DFT results

According to r2SCAN, Cr4 Ta1 Ti1 in F-43m has a unit-cell edge length a of 6.857 Å.
At the r2SCAN level, the (101) surface plane of Ge2 Ni1 Ti1 in P4/nmm (thickness t = 10.1 Å) shows a mean density of states in a window of roughly ±0.2 eV centred on EF of 0.632 states/eV per atom.
At the r2SCAN level, the neutral platinum vacancy (V_{Pt}) in Fe3 Pd2 Pt1 in Cmmm (36 atoms/cell) shows a mean density of states in a window of roughly ±0.4 eV centred on EF of 0.623 states/eV per atom, a spin polarization near EF of -57.60 %, a M_tot per cell of 62.28 μB and a maximum site-projected spin moment of 3.212 μB.
According to HSE06, the (001) surface plane of potassium tetraiodoaurate(III) in P21/c (thickness t = 6.8 Å) has a mean NN distance of 2.779 Å, a z_max − z_min of the slab's atomic positions of 4.603 Å and a minimum interatomic distance of 2.632 Å.
According to r2SCAN, Cd substituting for Ca in CaCu3 in R-3m (1 in 8) has a mean density of states in a window of roughly ±0.4 eV centred on EF of 0.375 states/eV per atom.
According to PBEsol, Ba2 Cu1 Zn1 in Amm2 has a ΔEf of -0.05 eV/atom.
At the HISS+SOC level, CsKO in C2/m shows an electron band mass of 0.50 m₀.
At the r2SCAN level, the (110) surface plane of Ta3 W5 in P4/mmm (thickness t = 11.3 Å) shows a surface formation energy of 3.24 J/m2.
According to PBEsol+DMFT, Au1 Rh1 Sb2 Ta12 in Pmm2 has a largest local d moment surviving at long times in the paramagnet of 0.059 μB, a largest unscreened (instantaneous) d-shell local moment of 1.305 μB and a mass enhancement factor of 1.005.
According to r2SCAN, a neutral B vacancy in Al3B2As5 in Cm (30-atom cell) has an average displacement of first-nearest-neighbor atoms away from the defect site of 0.026 Å and a greatest distance moved by any host atom of 0.252 Å.
At the HISS level, neutral arsenic on the phosphorus site (As_{P}) (site 6 of 6) in Al6 As1 Ga1 P6 in R3m (42 atoms/cell) shows a calculated largest energy gap near the Fermi level of 2.351 eV and a calculated HOMO-LUMO gap of 2.351 eV.
At the rVV10 level, P substituting for N in BaLaNO in Pmc21 (25% P) shows a calculated largest energy gap near the Fermi level of 1.057 eV and a calculated HOMO-LUMO gap of 1.057 eV.
According to r2SCAN, the (001) surface plane of Ge1 Pt1 Zr1 in Pnma (thickness t = 7.7 Å) has a mean NN distance of 2.628 Å, a z_max − z_min of the slab's atomic positions of 6.290 Å and a minimum interatomic distance of 2.512 Å.
According to HSE06+D3(BJ), a neutral Hf vacancy (site 3 of 4) in Hf4TiS4Se6 in P3m1 (45-atom cell) has a calculated largest energy gap near the Fermi level of 0.581 eV and a calculated HOMO-LUMO gap of 0.581 eV.
According to r²SCAN+D3(BJ), the (100) surface plane of Al1 Au3 Pd4 in I4/mmm (thickness t = 8.2 Å) (remark: doubtful: it includes the strain energy of another functional's geometry) has a surface formation energy of 1.79 J/m2.
At the HSE06 level, the (10-11) surface plane of S1 Sc4 in R-3m (thickness t = 8.8 Å) (remark: doubtful: the cells may differ in a second way, such as a distortion that only some of them made, so their differences needn't come from the stated change) shows a mean density of states in a window of roughly ±0.2 eV centred on EF of 0.828 states/eV per atom.
According to LDA, zinc replacing gallium (Zn_{Ga}) in L21 VFe2Ga (on 1 of 8 sublattice sites) has a calculated HOMO-LUMO gap of 0.000 eV.
According to r2SCAN, the (110) surface plane of Ag3 Cu1 La4 in P4/mmm (thickness t = 5.2 Å) has a work function φ of 2.78 eV.
According to r2SCAN, the neutral molybdenum vacancy (V_{Mo}) (site 3 of 4) in C1 Mo4 N7 Zr4 in Pm (32 atoms/cell) has an average displacement of first-nearest-neighbor atoms away from the defect site of 0.129 Å and a greatest distance moved by any host atom of 0.614 Å.
At the PBEsol+DMFT level, WC-type ruthenium monoboride shows a largest local d moment surviving at long times in the paramagnet of 0.049 μB, a largest unscreened (instantaneous) d-shell local moment of 1.508 μB and a mass enhancement factor of 1.127.
According to PBEsol, ScAg3P2O8 in C2/m has an ε∞ (isotropic average) of 4.191 and a direction-averaged n(0) of 2.047.
At the PBEsol+DMFT level, Ti2Ta2Pt4Al5Cu3 in Fmm2 shows a largest local d moment surviving at long times in the paramagnet of 0.355 μB, a largest unscreened (instantaneous) d-shell local moment of 1.635 μB and a mass enhancement factor of 1.179.
According to PBEsol, niobium diarsenide in C2/m has a V/N of 17.7 A^3/atom. As measured, NbAs2 (C2/m) has a volume of 18.01 Å³/atom (295 K, diffraction).
According to r2SCAN, a neutral Cd vacancy in CdOsF6 in R-3 (32-atom cell) (remark: doubtful: the run may have ended in a false, metastable or unconverged electronic or spin state) has a mean density of states in a window of roughly ±0.4 eV centred on EF of 0.234 states/eV per atom and a spin polarization near EF of -100 %.
According to mBJ, dibarium magnesium disilicate in P-421m has a calculated energy band gap of 7.13 eV. In experiments on Ba2MgSi2O7 (phase not stated), the band gap is 7.44 eV (approximate, host of Eu-doped phosphor, photoluminescence excitation).
At the HSE12s level, the (0001) surface plane of Pt3 Sn1 in P63/mmc (thickness t = 4.6 Å) shows a calculated energy band gap of 0.00 eV.
At the PBEsol level, the (100) surface plane of Ir1 La3 Pt2 in C2/m (thickness t = 20.6 Å) shows a mean density of states in a window of roughly ±0.2 eV centred on EF of 0.637 states/eV per atom.
According to PBEsol, vanadium replacing tantalum in A15 Ta3Sn (on 1 of 24 sublattice sites) has a mean density of states in a window of roughly ±0.4 eV centred on EF of 1.005 states/eV per atom.
According to r2SCAN, bromine replacing oxygen (Br_{O}) in LiNbO3-type magnesium titanium trioxide in R3c (on 1 of 24 sublattice sites) has a M_tot per cell of 1 μB and a maximum site-projected spin moment of 0.364 μB.
According to PBEsol, As8 Ge1 Hg2 Mg2 Pb3 in C2 has a V/N of 28.2 A^3/atom.
According to BEEF-vdW, neutral boron in an interstitial position (B_{i}) in Al3 Mg3 Rh1 Si2 in P31m (54 atoms/cell) has a mean density of states in a window of roughly ±0.4 eV centred on EF of 0.304 states/eV per atom.
According to PBEsol, neutral hydrogen in an interstitial position (H_{i}) in C1 Ge1 Si1 in P1 (48 atoms/cell) has a mean density of states in a window of roughly ±0.4 eV centred on EF of 0.135 states/eV per atom.